First-principles data

- LaPtRhGe2 (space group P4/nmm), (100) surface, 4.3 Å film: HSE06 hybrid DFT (remark: doubtful: it includes the strain energy of another functional's geometry) surface energy σ 1.35 J m-2
- Lu2Ge2O7 (space group C2/m), (110) surface, 10.7 Å film: r2SCAN meta-GGA calculated band gap Eg 4.19 eV
- tetragonal ordered Hg₀.₂Zn₀.₈Te(100) slab (space group I4̄m2), 6.5 Å slab: WC electron affinity (EA) 3.43 eV
- Hf2ZrTaS8 (space group P2/m), Nb substituting for Hf (site 1 of 2), 1 in 4: r2SCAN+D3(BJ)+SOC substitution energy E_sub 2.21 eV
- Ba3Ag2Sn2 (space group C2/m), (010) surface, 7.4 Å film: r2SCAN+SOC WF 2.88 eV
- rhombohedral SrCa₂Mg₉ (space group R3̄m), neutral antisite Sr on the Mg sublattice (Sr_Mg) (site 2 of 3), 48-atom supercell, elemental reference states: WC (remark: doubtful: it includes the strain energy of another functional's geometry) formation enthalpy 0.49 eV
- orthorhombic Rb₂AgNbS₄ (space group Fddd): PET-OMat-S (machine-learned potential) volume 31.4 Å^3/atom; vs observed: volume = 29.60 Å³/atom (diffraction)
- tetragonal copper monoxide (space group P4₂/mmc), F dopant on an O site (F_O), 5% F substitution: r2SCAN meta-GGA DOS near EF (about ±0.4 eV) 0.587 states/eV per atom
- rhombohedral Fe₆ZrGe₄(0001) slab (space group R3̄m), 13.1 Å slab: r2SCAN meta-GGA (remark: not the ground state) surface energy σ 1.51 J m-2
- monoclinic Co₂Pd₃Ni₃ (space group Cm), Ag dopant on a Pd site (Ag_Pd) (next to 2 Co, 5 Ni and 5 Pd), substituted fraction x = 1/9: r2SCAN meta-GGA substitution energy E_sub 0.54 eV
- tetragonal NbIr₈ (space group I4/mmm), neutral Ir vacancy (V_Ir) (next to 11 Ir and 1 Nb), niobium-rich, 27 atoms/cell: r2SCAN meta-GGA formation enthalpy 2.29 eV
- Sc6Si2C (space group Fm-3m), (111) surface, 10.0 Å film: HSE06 hybrid DFT (remark: doubtful: it includes the strain energy of another functional's geometry) surface energy σ 1.16 J m-2
- cubic CaSnF₆(001) slab (space group Fm3̄m), 12.7 Å slab: WC valence band maximum below the vacuum level 8.94 eV
- Sr2MnO3F (space group P4/nmm), (100) surface, 7.6 Å film: HSE12s (remark: not the ground state) maximum site-projected spin moment 3.485 Bohr magnetons
- monoclinic Ba₂CN₂I₂(010) slab (space group C2/m), 11.9 Å slab: vdW-DF2 electron affinity (EA) 2.47 eV
- monoclinic Ca₂RhF₈(001) slab (space group C2/m), 4.2 Å slab: vdW-DF2 maximum site-projected spin moment 0.654 Bohr magnetons
- hexagonal Y₂AuCuSi₂(112̄0) slab (space group P6̄m2), 6.3 Å slab: r2SCAN meta-GGA DOS near EF (about ±0.2 eV) 0.634 states/eV per atom
- cubic Ti₆Al₂C(111) slab (space group Fm3̄m), 14.1 Å slab: HSE06 hybrid DFT calculated band gap Eg 0.00 eV
- tetragonal Sc₂PdCu(110) slab (space group P4/mmm), 6.9 Å slab: DFT (PBEsol) WF 3.53 eV
- orthorhombic RhCo₅Ni₂ (space group Pmmn), neutral Ni vacancy (V_Ni), 32-atom supercell: HSE06 hybrid DFT (remark: doubtful: the cells may be in different spin or electronic states, so their differences needn't come from the stated change) DOS near EF (about ±0.4 eV) 0.291 states/eV per atom, near-EF spin polarization -33.38 %, total magnetic moment per cell 48.5 Bohr magnetons, maximum site-projected spin moment 2.209 Bohr magnetons
- cinnabar (mercury(II) sulfide), Pd dopant on a Hg site (Pd_Hg), substituted fraction x = 1/12: rVV10 substitution energy E_sub 0.58 eV
- monoclinic Ni₃In₄(001) slab (space group C2/m), 4.9 Å slab: PBEsol+DMFT maximum dynamically screened moment of a d shell in the paramagnetic state 0.097 Bohr magnetons, highest instantaneous on-site magnetic moment of the d electrons 0.977 Bohr magnetons, m*/m_band 1.300
- tetragonal Hf₄CuZn (space group P4/mcc), neutral antisite Hf on the Cu sublattice (Hf_Cu), 24-atom supercell: BLYP DOS near EF (about ±0.4 eV) 1.045 states/eV per atom
- tetragonal MoFePt₁₄ (space group P4/mmm), neutral antisite Mo on the Pt sublattice (Mo_Pt) (site 3 of 5), 32-atom supercell: r2SCAN meta-GGA (remark: doubtful) total magnetic moment per cell 10.39 Bohr magnetons
- triclinic LiCuHPS₄ (space group P1): HSE06 hybrid DFT calculated band gap Eg 2.94 eV
- hexagonal NbWCo₆ (space group P6̄m2), neutral C at an interstitial site (Cᵢ), 24-atom supercell: HSE03 DOS near EF (about ±0.4 eV) 0.352 states/eV per atom, near-EF spin polarization 19.99 %, total magnetic moment per cell 14.14 Bohr magnetons, maximum site-projected spin moment 1.327 Bohr magnetons
- cubic RuPtZnAl (space group F4̄3m), neutral antisite Zn on the Ru sublattice (Zn_Ru), 32-atom supercell: HSE06 hybrid DFT DOS near EF (about ±0.4 eV) 0.172 states/eV per atom
- hexagonal YCuP (space group P6̄m2): HISS calculated band gap Eg 0.00 eV
- BaPd2Sn2 (space group P4/nmm): r2SCAN meta-GGA volume 24.5 Å^3/atom
- rhombohedral PdAuIn(112̄0) slab (space group R3̄m), 8.8 Å slab: HSE06 hybrid DFT WF 4.34 eV
- monoclinic Mg₄Ag₄Ga₄Se₁₁I (space group Cm): r2SCAN meta-GGA cell parameter a 11.83 Å, b-axis lattice constant 8.625 Å, cell length c 13.74 Å
- orthorhombic Ba₂AuSn₃ (space group Fmmm): DFT-LDA DOS near EF (about ±0.4 eV) 0.419 states/eV per atom